Simulation summary

- NaTl-type LiGa: r2SCAN meta-GGA enthalpy of formation -0.36 eV atom⁻¹; vs observed: formation enthalpy = -69 kJ/mol (by direct reaction calorimetry)
- rhombohedral BCAO (R-3): r2SCAN+U enthalpy of formation -1.86 eV atom⁻¹
- tetragonal CuCrSbO6 (P42nm): r2SCANh enthalpy of formation -1.43 eV atom⁻¹
- Sc3PtCu2 (P-3m1): DFT (PBEsol) enthalpy of formation -0.62 eV atom⁻¹
- monoclinic Hf2Se3S3 (Pm): r2SCAN+rVV10 enthalpy of formation -1.25 eV atom⁻¹
- orthorhombic La3GaSe6 (Cmc21): r2SCAN+rVV10 enthalpy of formation -1.93 eV atom⁻¹
- orthorhombic MgNi4O6 (Cmcm): r2SCAN meta-GGA enthalpy of formation -1.41 eV atom⁻¹
- orthorhombic gold(III) oxide (Fdd2): r2SCAN meta-GGA enthalpy of formation -0.14 eV atom⁻¹; vs observed: formation enthalpy = -3 kcal/mol
- Sc2CuSi3 (Fmmm): r2SCAN meta-GGA enthalpy of formation -0.64 eV atom⁻¹
- perovskite Mn2FeSbO6: r2SCAN+U enthalpy of formation -1.83 eV atom⁻¹
- trigonal titanium disulfide (P-3m1): r2SCAN meta-GGA enthalpy of formation -1.50 eV atom⁻¹; vs observed: formation enthalpy = -407 kJ/mol, or -1.406 eV/atom (powder, thermochemical tables of Kubaschewski et al.)
- tetragonal Ga2SiTe (P-4m2): HSE06 hybrid DFT enthalpy of formation -0.19 eV atom⁻¹
- CaMgZn4 (F-43m): r2SCAN meta-GGA enthalpy of formation -0.21 eV atom⁻¹
- rhombohedral Ti3N2 (R-3c): DFT (PBEsol) enthalpy of formation -1.63 eV atom⁻¹
- tetragonal GdAgTe2 (P-421m): r2SCAN meta-GGA enthalpy of formation -1.07 eV atom⁻¹
- tetragonal Er2TeO6 (P42/mnm): r2SCAN meta-GGA enthalpy of formation -2.77 eV atom⁻¹